Benchmark for spinel HgIn2S4

Density. Calculations give 5.74 g/cm³ with r2SCAN+rVV10, 5.489 g/cm³ with DFT-PBE, 5.66 g/cm³ with DFT (r2SCAN), 5.69 g/cm³ with hybrid DFT (HSE06) and 5.755 g/cm³ with DFT-PBEsol. Experiment gives 5.79 g/cm³ (spinel, directly measured density) and 5.815 g/cm³ (spinel, X-ray density).

Volume. Calculations give 22.94 Å³/atom with r2SCAN0, 22.32 Å³/atom with DFT (LDA), 23.27 Å³/atom with hybrid DFT (HSE06), 23.24 Å³/atom with PBE0, 23.4 Å³/atom with DFT (r2SCAN), 24.64 Å³/atom with revPBE, 23.19 Å³/atom with vdW-DF-cx, 22.96 Å³/atom with DFT-PBEsol, 24.1 Å³/atom with DFT-PBE, 23.97 Å³/atom with optB88-vdW, 23.06 Å³/atom with r2SCAN+D3, 24.54 Å³/atom with BEEF-vdW, 23.26 Å³/atom with PBE+D3 and 24.4 Å³/atom with rVV10. Measurements give 22.57 Å³/atom (diffraction).

Direct gap. Calculations give 1.74 eV with GW (G0W0@r2SCAN), 0.54 eV with DFT-PBE, 1.88 eV with DD-r2SCANH with spin-orbit coupling, on the r2SCAN structure, 1.72 eV with hybrid DFT (HSE06), 0.72 eV with AM05, 0.71 eV with DFT-PBEsol, 1.90 eV with DD-RSH-CAM with spin-orbit coupling, on the r2SCAN structure, 2.37 eV with PBE0, 2.75 eV with r2SCAN0, 1.83 eV with evGW0, on the r2SCAN structure, 1.86 eV with QSGW with the vertex, on the r2SCAN structure, 1.17 eV with HLE17, on the r2SCAN structure, 0.61 eV with DFT (LDA) and 1.20 eV with DFT (r2SCAN). Measurements give 1.75 eV (smallest direct gap, optical reflection).